According to HSEsol, Zn₈Ga₄TaSb₃N₁₆ (space group P1, #1) has a computed E_gap of 2.53 eV. At the the study of doping limits (r²SCAN, against HSE06's band edges) level, MgGa₂Te₄ (space group Pc, #7) shows a p-type doping limit above the VBM of 0.58 eV, a depth of the n-type pinning level below the bottom of the conduction band of 0.79 eV and a doping limit (lesser of n-type and p-type) of 0.58 eV. According to r²SCAN, BaLa₃Sb₃ (space group R3c, #161) (remark: the magnetic order is undecided) has a net spin moment of 0.16 μB/atom. According to r²SCAN, LuPdIn (space group P6̄2m, #189) has an atomic volume of 20.7 Å^3/atom. At the r²SCAN level, hcp Mg (space group P63/mmc) shows an atomic volume of 22.4 Å^3/atom. As measured, it has a volume of 23.24 Å³/atom (diffraction). At the r²SCAN level, Ti2OsAl (space group Fm-3m) shows an atomic volume of 15.1 Å^3/atom. At the r²SCAN level, a (112̄1) slab of ZrCu₂Zn₃ (space group P6/mmm, #191) shows a specific surface energy of 1.65 J/m^2. At the r²SCAN+rVV10 level, MoGaAl (space group P3212) shows a ρ of 7.14 g cm⁻³, an energy relative to the most stable decomposition products of 126 meV/atom, a cohesive energy (E_coh) of 4.41 eV/atom and a density of states at the Fermi energy of 0.39 per eV per atom. At the r²SCAN level, the (211) surface of TiNbAl2 (space group Amm2) shows a specific surface energy of 2.10 J/m^2. At the G0W0 from r²SCAN level, AlV(P2O7)2 (space group P21) shows a computed G0W0 band gap of 3.29 eV. At the r²SCAN+rVV10 level, K₄Ag(CN₂)₂Br (space group Immm, #71) shows an atomic volume of 18.4 Å^3/atom. According to r²SCAN, Hf₃AlN (space group Cmcm, #63) has a ρ of 11.52 g cm⁻³, an energy relative to the most stable decomposition products of -35 meV/atom, a cohesive energy (E_coh) of 6.55 eV/atom and a density of states at the Fermi energy of 0.46 per eV per atom. Experiment gives Hf3AlN (phase not stated) a density of 11.2 g/cm³ (ceramic). At the r²SCAN level, Mg₁₃TeS₁₂ (space group C2/m, #12) shows a shear elastic modulus of 53 GPa and a Young modulus of 128 GPa. At the HSE06 level, CrGeO₅ (space group P4/n, #85) shows a computed smallest direct band-gap energy E_g,dir of 2.47 eV and a bandgap calculated with spin–orbit coupling (SOC) of 2.20 eV. At the r²SCAN level, Mn5Fe3As4 (space group P-42m) shows a computed E_gap of 0.00 eV. According to r²SCAN+rVV10, a (210) slab of RaTaO₃ (space group Pm3̄m, #221) has a specific surface energy of 1.46 J/m^2. According to r²SCAN, Re₈Al₉Ge₇H (space group Pm, #6) (ISPIN = 1) has a ρ of 10.72 g cm⁻³ and a cohesive energy (E_coh) of 5.09 eV/atom. At the r²SCAN+rVV10 level, HfNi₁₂In₂Ga₁₃ (space group I4̄m2, #119) shows an incompressibility of 146 GPa. At the r²SCAN level, a (102) slab of Sm₅Pt₂Sb (space group I4/mcm, #140) shows a work function φ of 3.09 eV. According to r²SCAN+rVV10, Tl2CuVSe4 (space group Fddd) has an atomic volume of 26.4 Å^3/atom. At the rev-vdW-DF2 level, orthorhombic palladium disulfide shows an atomic volume of 19.1 Å^3/atom. Experimentally, PdS2 (Pbca) has a volume of 18.99 Å³/atom (diffraction). At the r²SCAN level, Lu₂IrO₆ (space group P4₂/mnm, #136) shows a maximum local magnetic moment of 1.12 μB, a magnetization of 0.00 T and a ferromagnetic stabilization energy relative to the lowest competing magnetic order of -63 meV per magnetic atom. According to r²SCAN, TiB (space group Pnma) has an energy relative to the most stable decomposition products of -19 meV/atom and a density of states at the Fermi energy of 0.45 per eV per atom. At the r²SCAN+rVV10 level, a (001) slab of Pd₃Pb₃Bi₄ (space group Fmmm, #69) shows a specific surface energy of 0.54 J/m^2. At the r²SCAN level, AgInSiS₄ (space group I4̄, #82) shows an atomic volume of 24.2 Å^3/atom. According to r²SCAN, L10 iron palladium has a maximum local magnetic moment of 3.26 μB, a magnetization of 1.49 T, a modulus of the electron spin polarization P(E_F) of 59 % and a ferromagnetic stabilization energy relative to the lowest competing magnetic order of 88 meV per magnetic atom. In the lab, FePd (P4/mmm) shows an ordered moment of 3.01 μB (for Fe, extrapolated from room temperature to 0 K, by neutron diffraction). In the lab, FePd (L1_0, P4/mmm) shows a saturation magnetisation of 1.382 T (298 K). At the r²SCAN level, Sr5NiCu4 (space group Cmcm) shows a formation enthalpy of -0.02 eV/atom. At the r²SCAN level, a (010) slab of HfZr₃Fe₄Ge₂Si₂ (space group Pmm2, #25) shows a specific surface energy of 1.91 J/m^2. At the r²SCAN+rVV10 level, TlIn₇N₈ (space group P3m1, #156) shows a shear elastic modulus of 53 GPa and a Young modulus of 141 GPa. According to HSE06+D3, W4H(N2)(N3)23 (space group P1) has a net spin moment of 0.00 μB/atom. According to r²SCAN, hexagonal tungsten carbide (space group P6̄m2, #187) has a shear elastic modulus of 296 GPa and a Young modulus of 715 GPa. Measurements on it find a shear modulus of 262 GPa (298 K) and a Young's modulus of 706 GPa (hexagonal). At the r²SCAN level, SrCoSi (space group P4/nmm, #129) shows a computed E_gap of 0.00 eV.